Simulation summary

gold tantalum selenide (Au3TaSe4) [No. 215], vanadium substituting for Ta, 1 in 4 by N12-SX → theoretical largest gap near E_F 1.151 eV, theoretical energy of the lowest unoccupied state relative to the highest occupied state 1.151 eV
wolframite InNbO4, Ga substituting for In, 1 in 4 by DFT-HSE06 → theoretical largest gap near E_F 4.782 eV, theoretical energy of the lowest unoccupied state relative to the highest occupied state 4.782 eV
indium gallium aluminum antimonide (InGaAl2Sb4) [No. 82] by HSE12s (remark: doubtful: the step to a band edge, which was taken from another method's bands, may not hold here) → theoretical largest gap near E_F 1.302 eV, theoretical energy of the lowest unoccupied state relative to the highest occupied state 1.302 eV
Ca3GeS4 [Pmm2] by B3PW91 → theoretical largest gap near E_F 2.073 eV, theoretical energy of the lowest unoccupied state relative to the highest occupied state 2.073 eV
coesite (SiO2), Zn substituting for Si (site 1 of 2), 1 in 8 by DFT (LDA) → theoretical largest gap near E_F 4.693 eV, theoretical energy of the lowest unoccupied state relative to the highest occupied state 0.000 eV [experiment: undoped SiO2 (phase not stated): band gap = 9.0 eV (indirect)]
iridium bismuth antimonide (IrBiSb) [No. 2], neutral Bi-on-Sb antisite, 36-atom cell by ωB97X → theoretical largest gap near E_F 4.541 eV, theoretical energy of the lowest unoccupied state relative to the highest occupied state 4.541 eV
yttrium scandium gallium nitride (Y2Sc2GaN5) [No. 166], Pb substituting for Sc, 1 in 6 by DFT-r2SCAN → theoretical largest gap near E_F 0.568 eV, theoretical energy of the lowest unoccupied state relative to the highest occupied state 0.000 eV
Ag2SiS3 [No. 9] by evGW@r2SCAN → theoretical largest gap near E_F 2.530 eV, theoretical energy of the lowest unoccupied state relative to the highest occupied state 2.530 eV
t-HfO2, Bi substituting for Hf, 1 in 16 by AK13 → theoretical largest gap near E_F 3.568 eV, theoretical energy of the lowest unoccupied state relative to the highest occupied state 0.465 eV [experiment: undoped HfO2 (amorphous): band gap = 5.7 eV (electron energy loss spectroscopy)]
beryllium zinc sulfide (BeZnS2) [No. 122], neutral Zn vacancy, 32-atom cell by DFT-HSE06 → theoretical largest gap near E_F 2.680 eV, theoretical energy of the lowest unoccupied state relative to the highest occupied state 0.537 eV, total magnetization of the cell 2 Bohr magnetons, maximum site-projected spin moment 0.307 Bohr magnetons
eulytine (Bi4Si3O12) by r2SCAN+D3(BJ)-ATM → theoretical largest gap near E_F 4.580 eV, theoretical energy of the lowest unoccupied state relative to the highest occupied state 4.580 eV [experiment: optical gap = 4.35 eV (single crystal, transmission cut-off wavelength)]
TiSi6C7 [Imm2], B substituting for C (site 2 of 4), 7.14% B by DFT-PBEsol → theoretical largest gap near E_F 0.245 eV, theoretical energy of the lowest unoccupied state relative to the highest occupied state 0.000 eV